Within DFT-r2SCAN, ordered PbSi$_{0.5}$Ge$_{1.5}$ (P3m1, #156) is found to have a V/N of 28 A^3/atom.

TaIr (Cmcm, #63) was studied in DFT-PBEsol, where its formation enthalpy equals -0.6 eV/atom.

MgPbSSe (P4/mmm, #123) was studied in DFT-HSE06, where its C$_{44}$ equals 26.37 GPa, its Poisson's ratio (Voigt–Reuss–Hill average) equals 0.247, its aggregate compressional wave velocity V$_{P}$ equals 4.264 km s⁻¹, its shear sound speed (polycrystalline) equals 2.471 km s⁻¹ and its Debye temperature (elastic) equals 282.0 K.

Within DFT-HSE06, TaNbNi4Al6 (I4/mmm) is found to have a density of states within about 0.4 eV of the Fermi energy of 0.290 states/eV per atom.

MnTe (Cmc21) (+2.4% biaxial strain in the (100) plane) was studied in DFT-PBEsol, where its V/N equals 30 A^3/atom. In the lab, unstrained MnTe (P63/mmc) shows a volume of 24.89 Å³/atom (diffraction).

MgCu$_{2}$SnSe$_{4}$ (I$\bar{4}$, #82) (+4.5% shear strain between [110] and [001]) was studied in B3LYP, where its calculated band gap equals 1.2 eV.

Within SevenNet-0 (machine-learned potential), Rh$_{5}$Pt (Cmmm, #65) is found to have a bulk elastic modulus of 261 GPa.

KNaCa$_{2}$I$_{2}$Br$_{4}$ (Amm2, #38) was studied in DFT-PBEsol, where its static ε$_{r}$ equals 8.

HfNb$_{2}$O$_{7}$ (Pa$\bar{3}$, #205) (on the lattice of HfV2O7) was studied in DFT-HSE06, where its calculated smallest valence-to-conduction band gap at the same k-point equals 5.532 eV.

1T-vanadium disulfide (P$\bar{3}$m1, #164) was studied in PBEsol+SOC, where its net magnetic moment μ equals 0.2 Bohr magnetons per atom.

Within DFT-r2SCAN, PtPdSi$_{4}$ (P4/mmm, #123) (remark: without LO-TO splitting) is found to have a highest Γ-point phonon frequency of 401 cm⁻¹.

ScPtAu (I4mm, #107) was studied in DFT-r2SCAN, where its formation enthalpy equals -1.0 eV/atom.

Bi2S2BrI (Pmm2) (on the lattice of Lu2S2BrI) was studied in r²SCAN+D3(BJ) (remark: without LO-TO splitting), where its highest Γ-point phonon frequency equals 293 cm⁻¹.

CuHg$_{2}$GaSe$_{4}$ (I$\bar{4}$2m, #121) was studied in PET-OMat-S (machine-learned potential), where its lowest ω$_{opt}$(Γ) (< 0 if imaginary) equals 30.21 cm⁻¹.

KAuBr$_{2}$ (R$\bar{3}$m, #166) was studied in DFT-PBEsol, where its V/N equals 44 A^3/atom.

Within DFT (LDA), YPt$_{2}$Au$_{3}$ (Imm2, #44) (remark: doubtful: it includes the strain energy of another functional's geometry) is found to have a formation enthalpy of -0.6 eV/atom.